Calculated properties

Within GGA-PBE, HfN₆Ta₃Ti₂ (Pmm2, no. 25) ([001] axis strained uniaxially by +0.75%) is found to have a V/N of 10.6 A^3/atom. Within GGA-PBEsol, BeO (P42/mnm) is found to have a hole effective mass mh* harmonically averaged over directions of 1.246 m_0. Within r2SCAN+rVV10, 1T-TaS2 (P-3m1) (remark: without LO-TO splitting) is found to have an ω_max(Γ) of 379 1/cm. When TaS2 (2H, P63/mmc) is measured, the highest zone-centre phonon is 404 cm⁻¹ (single crystal, 300 K, Raman spectroscopy). Within rSCAN, NbO₄V (P-42₁m, no. 113) (ferromagnetic) (remark: doubtful: it includes the strain energy of another functional's geometry) is found to have a ΔHf of -2.88 eV/atom. Co₂IrNi (P4/mmm, no. 123) was studied in GGA-PBEsol (remark: not the ground state), where its net spin moment equals 0.92 μB per atom. PdSi (P213) was studied in GGA-PBEsol, where its DOS within ~0.2 eV of EF equals 0.322 states/eV per atom. Within PET-OMat-S (machine-learned potential), Si₄VZr (F222, no. 22) is found to have an isotropic shear modulus μ (Hill approximation) of 102.0 GPa and a Young's modulus E in the Hill approximation of 247.3 GPa. Hg₃Zr (Pm-3m, no. 221) was studied in GGA-PBEsol, where its elastic constant C44 equals 50.16 GPa, its ν_VRH equals 0.359, its polycrystalline longitudinal elastic wave velocity vl equals 3.244 km s⁻¹, its polycrystalline transverse sound velocity equals 1.520 km s⁻¹ and its Debye temperature from elastic constants equals 185.1 K. Within PET-OMAD-S (machine-learned potential), MoNTa (R3m, no. 160) is found to have a ΔHf of -0.67 eV/atom. Within GGA-PBE, ordered HfGe₀.₅Si₀.₅O₄ (Pmmm, no. 47) is found to have a me* of 0.39 m_0. Within PET-MAD-S 1.6 (machine-learned potential), Ta2MoCd (Fm-3m) is found to have a lowest ω_opt(Γ) (< 0 if imaginary) of 103.8 1/cm. Within GGA-PBEsol, WMoO6 (Pmm2) (-1% biaxial strain in the (010) plane) is found to have a V/N of 13.7 A^3/atom.